{"compound": "MnSO4", "space_group": "Cmcm", "method": "PBE", "lattice constant a [Å]": 5.325, "lattice constant b [Å]": 8.177, "lattice constant c [Å]": 6.924, "density [g/cm³]": 3.327, "mean distance to the nearest neighbour [Å]": 1.590, "shortest distance from S to its first shell of neighbours [Å]": 1.473, "experiment": "a = 5.267, b = 8.046, c = 6.848 Å (diffraction, on the paper's own axes), density 3.46 g/cm³ (α, X-ray density, from lattice constants)"}
{"compound": "Pb2SnNbO6", "space_group": "P4/mmm", "system": "at 9 GPa", "method": "PBEsol", "lattice constant a [Å]": 4.006, "lattice constant c [Å]": 7.992, "density [g/cm³]": 9.350, "mean distance to the nearest neighbour [Å]": 2.153, "mean distance from the Nb site to its 6 nearest neighbours [Å]": 1.989}
{"compound": "Co2P", "space_group": "No. 62", "system": "-1.2% biaxial strain parallel to (100)", "method": "PBEsol", "lattice constant a [Å]": 5.496, "lattice constant b [Å]": 3.427, "lattice constant c [Å]": 6.454, "density [g/cm³]": 8.133, "mean distance to the nearest neighbour [Å]": 2.149, "shortest distance from Co to its first shell of neighbours [Å]": 2.108, "experiment": "Co2P (Pnma): a = 5.646, b = 3.513, c = 6.608 Å (diffraction, on the paper's own axes); unstrained Co2P (Pnma): density 7.55 g/cm³ (X-ray)"}
{"compound": "ZrPt2Se6", "space_group": "No. 164", "method": "PBE+D3(BJ)", "lattice constant a [Å]": 3.742, "lattice constant c [Å]": 15.89, "density [g/cm³]": 8.229, "mean distance to the nearest neighbour [Å]": 2.575, "shortest distance from Se to its first shell of neighbours [Å]": 2.513, "longest distance from Se to its first shell of neighbours [Å]": 2.694}